{"compound": "copper tungsten molybdenum oxide (CuWMoO₇)", "space_group": "P-1", "method": "HSE06", "computed electronic band gap [eV]": 2.76}
{"compound": "gallium aluminum fluoride (GaAlF₆)", "space_group": "P312", "system": "temperature: 300", "method": "HSE06", "HSE06 lattice thermal conductivity κ_lat in the c direction at 300 K from the phonon Boltzmann equation [W m-1 K-1]": 18.44}
{"compound": "Na₇Ca₂Pd intermetallic", "space_group": "Cmcm", "method": "r2SCAN", "imaginary part of the interband dielectric function averaged over 800–2500 nm": 11.5, "average C_abs/V of a small sphere in water (λ = 700–1350 nm) [μm² per μm³]": 2.7, "average C_abs/V of a small sphere in water (λ = 400–700 nm) [μm² per μm³]": 105.9}
{"compound": "zinc-blende AlAs", "space_group": "F-43m", "method": "r2SCAN", "volume per atom [Å3/atom]": 22.9, "expt.": "volume 22.67 Å³/atom (diffraction)"}
{"compound": "thallium magnesium sulfide (Tl₂MgS₄)", "space_group": "Fd-3m", "method": "r²SCAN+rVV10", "crystal density [g/cc]": 5.62, "decomposition energy ΔE_d (compound minus competing phases) [meV per atom]": 114, "atomisation energy per atom [eV per atom]": 3.25}
{"compound": "yttrium niobium oxide (YNbO₄)", "space_group": "P2/c", "method": "r2SCAN", "formation enthalpy [eV per atom]": -3.46}
{"compound": "ScAlO3", "space_group": "Pbcn", "method": "r2SCAN", "net spin moment [μB/atom]": 0.00}
{"compound": "ZnGa₂GeN₄", "space_group": "I-42m", "system": "temperature: 300", "method": "Boltzmann equation in r²SCAN", "isotropic average of the lattice thermal conductivity at 300 K at the r2SCAN level [W m-1 K-1]": 88.6, "κ_lat along the lowest-conductivity axis (T = 300 K, BTE, r²SCAN) [W m-1 K-1]": 86.91, "highest-to-lowest directional ratio of lattice thermal conductivity κ_l at 300 K obtained by solving the BTE with r2SCAN force constants": 1.06, "mean relative phonon linewidth at 300 K (BTE, r2SCAN) [%]": 0.40, "r2SCAN BTE coherent share of κ_lat at 300 K [%]": 0.00}
{"compound": "AlGeO3", "space_group": "P-31m", "system": "temperature: 300", "method": "HSE06", "HSE06 lattice thermal conductivity κ_lat in the c direction at 300 K from the phonon Boltzmann equation [W m-1 K-1]": 33.78}
{"compound": "Bi2Ti2O7", "space_group": "Ima2", "system": "gap: HSE06, wavelength: 248, period: 100, width: 30, height: 150", "method": "an index that was given by hand", "remark": "with an index that was given by hand", "248 nm extinction ratio as a wire-grid polarizer [dB]": 49.6, "248 nm transmittance as a wire-grid polarizer [%]": 42, "film RI at 248 nm": 2.71, "248 nm k value of the film": 1.53}
{"compound": "W5B4C3", "space_group": "P-6m2", "system": "wavelength: 633, thickness: 10", "method": "r2SCAN", "b*": -2, "C* (CIE L*C*h)": 3, "total solar absorptance of a smooth, flat surface [%]": 54, "daylight transmittance at a film thickness of 10 nm [%]": 25, "width of the energy window where the principal components of Re ε differ in sign [eV]": 0.00, "ΔR between polarizations at 633 nm [points]": 8}
{"compound": "RuRh₃Be₁₆Al₄ intermetallic", "space_group": "P-43m", "method": "r2SCAN", "electrical resistivity at 300 K [uOhm cm]": 15.9}